Crystal  Symmetry  Case  Theory  Remark  Result  measured
CoNiAs (cobalt nickel arsenide)  P-62m, No. 189  (10-10)-oriented surface, 15.6 Å thick  DFT-PBEsol  -  surface energy γ 1.7 J m⁻²  -
Sb2SSe2  R-3m, No. 166  2D form, thickness 1 layer  HSE06+D3  -  calculated band gap 1.0 eV  Sb2SSe2 (alloy, Pnma): band gap = 1.25 eV (nanostructure, optical absorption)
Y3Zn2Si4 (yttrium zinc silicide)  C2/m, No. 12  -  DFT-HSE06  -  electronic DOS in a window of about ±0.4 eV centered on the Fermi energy 0.245 states/eV per atom  -
Sr-Ni-Zn compound SrNi2Zn3  P6/mmm, No. 191  Ag at the Ni position, substitution level 1/12  DFT (LDA)  doubtful: it includes the strain energy of another functional's geometry  substitution energy E_sub 0.3 eV  -
GaAl2BAs4  Pmm2, No. 25  neutral antisite As on the Al sublattice, supercell size: 64 atoms, reference: pure elements  MACE-MPA-0 (machine-learned potential)  -  formation energy E_f 1.6 eV  -
SnGeSTe  Pm  -  DFT-r2SCAN  -  average electron effective mass 0.31 m_e  -
La-Ga-Al compound LaGa3Al  I4mm, No. 107  (100)-oriented surface, 6.7 Å thick  DFT-r2SCAN  -  ⟨d_NN⟩ 2.728 Å; slab thickness between the outermost nuclei 4.787 Å; shortest interatomic contact 2.517 Å  -
Au-Ag compound Au5Ag2  P-1, No. 2  neutral Au vacancy defect (next to 3 Ag and 9 Au), cell size N_atoms = 28  DFT-HSE06  -  electronic DOS in a window of about ±0.4 eV centered on the Fermi energy 0.229 states/eV per atom  -
Ni8ZnSi2 (nickel zinc silicide)  Immm, No. 71  (010)-oriented surface, 9.3 Å thick  DFT-r2SCAN  -  electronic DOS in a window of about ±0.2 eV centered on the Fermi energy 0.915 states/eV per atom  -
Ni3Sb (nickel antimonide)  Pm-3m, No. 221  (111)-oriented surface, 4.2 Å thick  DFT-PBEsol  -  surface energy γ 1.3 J m⁻²  -
Y-Cu-Au-Zn compound Y8Cu5AuZn2  I4/mmm, No. 139  -  BEEF-vdW  doubtful: it includes the strain energy of another functional's geometry  mixing enthalpy with respect to P4/mmm Y4Au3Zn and P4/mmm Y4Cu3Zn 1.666 meV per atom  -
Pt-Au-Ag compound PtAu4Ag  Cmc21, No. 36  (010)-oriented surface, 14.8 Å thick  HISS  -  work function φ 5.0 eV  -
Sc5NO5(100) surface  C2/m, No. 12  4.7 Å thick  DFT-HSE06  -  work function φ 2.0 eV  -
Cd3ZnS3Se  Cm  (010) surface, 6.1 Å film  DFT-r2SCAN  -  surface energy γ 0.4 J m⁻²  -
Hg2Zn4S3Se3  P3m1, No. 156  Cd at the Hg position (site 2 of 2), substitution level 1/8  r2SCAN+D3(BJ)  -  calculated largest gap near E_F 1.054 eV; calculated highest occupied to lowest unoccupied eigenvalue gap 1.054 eV  -
LaRh6Ge3As  P-6m2, No. 187  Al at the Ge position, substitution level 1/9  DFT-r2SCAN  -  length of lattice vector a 7.159 Å; length of lattice vector c 3.905 Å; mean dopant–neighbour distance over the 6 closest atoms 2.547 Å; relative change in mean atomic volume -0.045 %  -